Relaxed structures from a DFT study of anatase TiO2 (I41/amd) with Ta on 6.25% of the Ti sites (1.8×10²¹ cm⁻³); periodic array of neutral dopants, at the undoped r2SCAN lattice

They can include metastable forms, forms that only their symmetry keeps from distorting, and reference structures, such as a clean host or a free molecule. Many lattices were held, and may come from another functional.

A doped cell (TaTi15O32), relaxed in r2SCAN on the undoped crystal's lattice:
{"group": "I-4m2", "cell": {"a": 7.555, "c": 19.16}, "sites": [["O", "4e", 0, 0, 0.1037], ["O", "4e", 0, 0, 0.3951], ["O", "4f", 0, 0.5, 0.1032], ["O", "4f", 0, 0.5, 0.6047], ["O", "8i", 0, 0.2502, 0.7295], ["O", "8i", 0, 0.2504, 0.0209], ["O", "8i", 0, 0.2504, 0.229], ["O", "8i", 0, 0.2515, 0.522], ["O", "16j", 0.2494, 0.2505, 0.3536], ["Ta", "2b", 0, 0, 0.5], ["Ti", "2a", 0, 0, 0], ["Ti", "4f", 0, 0.5, 0.0008], ["Ti", "8h", 0.2476, 0.2524, 0.25], ["Ti", "8i", 0, 0.2492, 0.1246], ["Ti", "8i", 0, 0.2545, 0.6289]]}
